Computed values

SCAN+rVV10 run on ordered Au2AgZn0.5Cd0.5 (I4/mmm, No. 139) finished: electronic density of states near the Fermi level (within about 0.2 eV) = 0.272 states/eV per atom
LDA run on AgBiOSe (P4/nmm), +1.5% biaxial strain in the (110) plane finished: volume per atom = 18.7 Å3/atom
r2SCAN run on ordered Sn0.875Si0.125 (R3m, No. 160), -0.75% biaxial strain in the (11-20) plane finished: length of lattice vector a = 4.527 Å, lattice constant c = 44.27 Å, mass per unit volume = 5.414 g/cm^3, ⟨dNN⟩ = 2.736 Å, min. Si–1NN distance = 2.598 Å, distance from silicon to the furthest atom in its first coordination sphere = 2.730 Å
OFR2 run on ordered Y2Mg0.5Zn0.5 (P4/mmm, No. 123) finished: E_f = -0.14 eV per atom
PBEsol run on ordered Mg0.25Cd0.75Se0.25Te0.25S0.5 (Amm2, No. 38) finished: bulk modulus B = 51 GPa
r2SCAN run on Hf2SnSb3 (hafnium tin antimonide) (P-4m2, No. 115) finished: electronic density of states near the Fermi level (within about 0.4 eV) = 0.327 states/eV per atom
PET-MAD-S 1.6 (machine-learned potential) run on Ga5AlN4As2 (P3m1) finished: volume per atom = 14.4 Å3/atom
r2SCAN run on Al4NPAs2 (P-42m) finished: E_f = -0.67 eV per atom
SG4 run on InGaS3 (indium gallium sulfide) (Cmc2_1, No. 36), -2% uniaxial strain along [100] finished: calculated direct band gap = 1.942 eV; vs measured: unstrained InGaS3 (P61): band gap 2.73 eV (imaging spectroscopic ellipsometry)
HSE06 run on intermetallic Li2CuNi5 (I4/mmm, No. 139) (remark: doubtful) finished: highest Γ-point phonon frequency of the simulation cell = 426.2 cm⁻¹, formation energy referenced to the Pm-3m phases of LiCu3 and LiNi3 = -141.0 meV per atom
r2SCAN+rVV10 run on InB3P3Sb (P3m1, No. 156) finished: volume per atom = 16.2 Å3/atom
HSE06 run on HgZn3Se3Te (R3m) finished: E_f = -0.66 eV per atom
r2SCAN run on MgCuP (magnesium copper phosphide) (F-43m, No. 216) finished: conduction-band effective mass = 0.44 m₀
r2SCAN run on LaAlSe2 (lanthanum aluminum selenide) (P2_1, No. 4) finished: lowest Γ-point phonon frequency excluding acoustic modes (imaginary reported as negative) = 78.28 cm⁻¹
r2SCAN run on KICl2 (P63/mmc) finished: E_f = -1.29 eV per atom
WC run on KScTe2 (potassium scandium telluride) (R-3m, No. 166) finished: bulk modulus B = 32 GPa